Simulation summary

Formula  Space group  observed  Functional  Volume per atom [Å³/atom]
scheelite-type NaIO₄  -  volume 14.18 Å³/atom (diffraction)  PBE0  14.4
orthorhombic Cd₂SiO₄  Fddd  -  rVV10  13.0